Computed values

intermetallic Nb6VAl [Cmmm, orthorhombic] | r²SCAN | Curie Weiss temperature: 165 K
intermetallic V5Sn [Cmmm, orthorhombic] | r²SCAN | Curie Weiss temperature: 126 K
ScTi [Amm2] | r²SCAN | Curie Weiss temperature: -91 K
ZrTiAl [Cmcm] | r²SCAN (remark: The state that began with all its spins parallel has lost its moments, and lies 9.9 meV per spin above this order in r2SCAN, which is far less than parallel spins do in the model. So its spins don't follow the model, and none of these values can be relied on) | Curie Weiss temperature: -81 K
intermetallic VIr3In2 [P4/mmm, tetragonal] | r²SCAN | Curie Weiss temperature: 436 K
intermetallic V6MnGa [Pm-3, cubic] | r²SCAN | Curie Weiss temperature: -296 K
Eu2Ta2O7 (europium tantalum oxide) [Cmcm, orthorhombic] | r2SCAN+U | Curie Weiss temperature: 2.1 K
Ti2FeRh2CuAl2 [P-4m2, tetragonal] | r²SCAN | Curie Weiss temperature: 151 K
intermetallic Co2RhAl3 [P4/mmm, tetragonal] | r²SCAN | Curie Weiss temperature: 46 K
AgHgBr4 (silver mercury bromide) [C2/m, monoclinic] | r²SCAN | Curie Weiss temperature: -25 K
EuZnGe (europium zinc germanide) [P63/mmc, hexagonal] | r2SCAN+U | Curie Weiss temperature: -8.8 K [expt.: Curie-Weiss temperature 16.2 K (along c, from the inverse magnetic susceptibility, on a single crystal)]
EuCo2As2 (europium cobalt arsenide) [I4/mmm, tetragonal] | r2SCAN+U | Curie Weiss temperature: 30 K
intermetallic ScMgTi [P4/nmm, tetragonal] | r²SCAN (remark: The state that began with all its spins parallel has moments of quite other sizes, and lies 52 meV per spin above this order in r2SCAN, which is far less than in the model. So its spins don't follow the model, and none of these values can be relied on) | Curie Weiss temperature: -453 K
EuHgGeSe4 [Ama2] | r2SCAN+U | Curie Weiss temperature: -5.9 K
Co3Ga4 [R-3m] | r²SCAN (remark: The state that began with all its spins parallel has moments of quite other sizes, and lies 5.7 meV per spin above this order in r2SCAN, which is far less than in the model. So its spins don't follow the model, and none of these values can be relied on) | Curie Weiss temperature: -41 K
CuRu3O12 [R3c] | r²SCAN | Curie Weiss temperature: 20 K | magnon bandwidth: 314 meV | spin wave stiffness: 382 meV Å² | exchange stiffness: 0.51 pJ/m